Simulation summary

Calculations on Hf3RhS6 [R-3, no. 148] with MACE-MPA-0 (machine-learned potential) yield a cell volume per atom of 19.5 A^3/atom.
Calculations on Mg4SnSe5 [Imm2, no. 44] with DFT-HSE06 yield a cell volume per atom of 28.3 A^3/atom.
Calculations on NiRu3Co4Si3Ge [Pm, no. 6] with DFT-PBEsol yield a cell volume per atom of 11.5 A^3/atom.
Calculations on HfTi3W4As8 [Cm, no. 8] with DFT-r2SCAN yield a cell volume per atom of 17.0 A^3/atom.
With DFT-PBEsol, we obtain for Sc8SnGe3Se4 [R-3m] a cell volume per atom of 20.6 A^3/atom.
Calculations on Hf4AuGaN2 [P-6m2, no. 187] with MACE-MPA-0 (machine-learned potential) yield a cell volume per atom of 15.6 A^3/atom.
Calculations on SrZnGa2 [Cmcm, no. 63] with MACE-MPA-0 (machine-learned potential) yield a cell volume per atom of 21.7 A^3/atom.
Calculations on HfTi3V2Ta4C10 [Pm, no. 6] with MACE-MPA-0 (machine-learned potential) yield a cell volume per atom of 10.6 A^3/atom.
Calculations on W2Mo [Cmcm] with EAM (force field) yield a cell volume per atom of 15.9 A^3/atom.
With MACE-MPA-0 (machine-learned potential), we obtain for CdHgZn6TeSe7 [Cm, no. 8] a cell volume per atom of 26.1 A^3/atom.
Calculations on PbCdSnS3 [P3m1] with DFT-r2SCAN yield a cell volume per atom of 23.8 A^3/atom.
With DFT-PBEsol, we obtain for Ta2AuAl [P4/mmm, no. 123] a cell volume per atom of 16.5 A^3/atom.
With CHGNet 0.3.0 (machine-learned potential), we obtain for Hf5Fe4Zn [P4/mmm, no. 123] a cell volume per atom of 16.0 A^3/atom.
With DFT-r2SCAN, we obtain for HfCoAs [Pnma, no. 62] a cell volume per atom of 14.6 A^3/atom.
Calculations on ordered Zr0.5Ti0.5O2 [C2/m, no. 12] with rigid-ion Morse (force field) yield a cell volume per atom of 13.0 A^3/atom.
Calculations on Sc2Ti2Ni8Al3Ga [Cm, no. 8] with SevenNet-0 (machine-learned potential) yield a cell volume per atom of 14.0 A^3/atom.
Calculations on MgCd3Ta2Pd18 [I4mm, no. 107] with DFT-r2SCAN yield a cell volume per atom of 15.6 A^3/atom.
With PET-MAD-S 1.6 (machine-learned potential), we obtain for TiTa2Si2Ge4 [C2, no. 5] a cell volume per atom of 15.2 A^3/atom.
Calculations on Hf3ZrC2N2 [C2/m, no. 12] with PET-OMAD-S (machine-learned potential) yield a cell volume per atom of 11.9 A^3/atom.
Calculations on AuCu2 [I4/mmm, no. 139] with DFT-PBEsol yield a cell volume per atom of 13.3 A^3/atom.
Calculations on HfZr3GaSi [C2] with r2SCAN+SOC yield a cell volume per atom of 19.7 A^3/atom.
With DFT-PBEsol, we obtain for Cs2CdPb [Cmcm, no. 63] a cell volume per atom of 45.4 A^3/atom.
Calculations on Ag8Ga2Sb [C2/m] with MACE-MPA-0 (machine-learned potential) yield a cell volume per atom of 18.5 A^3/atom.
Calculations on Mg4PdBi [C2/c, no. 15] with DFT-PBEsol yield a cell volume per atom of 22.4 A^3/atom.
Calculations on NbPt [Pmma, no. 51] with PET-OMat-S (machine-learned potential) yield a cell volume per atom of 16.6 A^3/atom.
With DFT-HSE06, we obtain for Cs4MgAsP [R3m, no. 160] a cell volume per atom of 47.7 A^3/atom.
Calculations on ScSn2Ge [Cmcm, no. 63] with DFT-PBEsol yield a cell volume per atom of 22.3 A^3/atom.
Calculations on ε-InSe [P-6m2] with rev-vdW-DF2 yield a cell volume per atom of 29.9 A^3/atom.
Calculations on strontium zirconium trioxide (SrZrO3) [C2/c, no. 15] with SevenNet-0 (machine-learned potential) yield a cell volume per atom of 16.1 A^3/atom. When SrZrO3 (Pnma) is measured, the volume is 13.79 Å³/atom (diffraction).
With SCAN, we obtain for KMgSbBr4Cl2 [C2, no. 5] a cell volume per atom of 32.4 A^3/atom.
With DFT-HSE06, we obtain for IrSbS [Pca21, no. 29] a cell volume per atom of 18.3 A^3/atom. Measurements on it find a volume of 18.23 Å³/atom (diffraction).
With DFT-r2SCAN, we obtain for Ti2CoCu [Fm-3m, no. 225] a cell volume per atom of 13.5 A^3/atom.